{"compound": "CNNbV", "space_group": "Pm", "method": "MACE-MPA-0 (machine-learned potential)", "atomic volume [Å³ per atom]": 10.3}
{"compound": "FeCoPdNi", "space_group": "Pmmm", "method": "PBEsol", "total magnetic moment per atom [μB per atom]": 1.38, "measured": "Fe0.25Co0.25Ni0.25Pd0.25 (alloy, Fm-3m): saturation moment per atom 1.458 μB (50 K, isothermal magnetization curve)"}
{"compound": "K4Cl2IBr", "space_group": "P2/c", "system": "2 + 2 superlattice", "method": "MACE-MPA-0 (machine-learned potential)", "Hill-averaged shear modulus GH [GPa]": 7.22, "Young's modulus E in the Hill approximation [GPa]": 18.71, "ν_VRH": 0.296, "speed of sound (longitudinal, polycrystalline) [km/s]": 3.199, "transverse elastic wave velocity in the polycrystal [km/s]": 1.723, "Debye temperature derived from elastic moduli [K]": 171.8}
{"compound": "Bi2Se2Te", "system": "2D sheet, 2L, parallel orientation, Se eclipsing Se", "method": "PBE+D3(BJ)", "IP [eV]": 5.63}
{"compound": "ordered Pt3Sb0.5As0.5", "space_group": "P4/nmm", "system": "superlattice with a 2 + 2 repeat", "method": "vdW-DF-C09", "electronic density of states near the Fermi level (within about 0.4 eV) [states/eV per atom]": 0.469}
{"compound": "ordered InTe0.5Se0.5", "system": "2D sheet, parallel-stacked bilayer with Se in the hollow position", "method": "HSE06", "theoretical electronic band gap [eV]": 1.45}
{"compound": "GeSiW", "space_group": "Cmmm", "system": "superlattice with a 1 + 1 repeat", "method": "PET-MAD-S 1.6 (machine-learned potential)", "ΔHf [eV per atom]": -0.06}
{"compound": "ordered In0.5Ga0.5S", "system": "2D sheet, double layer, 180° relative rotation, S facing a hollow of the other layer", "method": "PBE+D3", "remark": "doubtful", "IP [eV]": 5.70}
{"compound": "B2CdLi", "space_group": "P-3m1", "system": "superlattice with a 4 + 4 repeat", "method": "PET-OMat-S (machine-learned potential)", "ΔHf [eV per atom]": 0.22}
{"compound": "SrLaGe4", "space_group": "P6/mmm", "system": "1 + 1 superlattice", "method": "PET-OMAD-S (machine-learned potential)", "single-crystal elastic constant C44 [GPa]": 29.63, "ν_VRH": 0.392}
{"compound": "Bi3Th", "space_group": "Pm-3m", "method": "LDA", "remark": "doubtful: it includes the strain energy of another functional's geometry", "ΔHf [eV per atom]": -0.38}
{"compound": "HfNbSi2C4", "space_group": "P3m1", "system": "2 + 2 superlattice", "method": "PET-OMat-S (machine-learned potential)", "atomic volume [Å³ per atom]": 12.9}
{"compound": "AsI2SSbSe", "space_group": "P2_1", "system": "superlattice with a 2 + 2 repeat", "method": "PBE+D3(BJ)", "average distance d_avg from Sb to the 3 nearest atoms [Å]": 2.752, "average distance d_avg from As to the 3 nearest atoms [Å]": 2.461}
{"compound": "BiS3Sb", "system": "2D sheet", "method": "PBE+D3(BJ)", "a-axis lattice constant [Å]": 3.934, "⟨dNN⟩ [Å]": 2.734, "vertical distance between the top and bottom atoms [Å]": 6.579}
{"compound": "P2Ta", "space_group": "C2/m", "method": "PBE", "ΔHf [eV per atom]": -0.71}
{"compound": "ordered TaWSe3.5S0.5", "space_group": "Cm", "system": "superlattice with a 1 + 1 repeat", "method": "PBE+D3(BJ)", "mass per unit volume [g/cm³]": 8.954, "⟨dNN⟩ [Å]": 2.529, "a-axis lattice constant [Å]": 25.91, "unit cell dimension b [Å]": 3.335, "c-axis length [Å]": 5.788, "β (conventional cell) [°]": 102.9}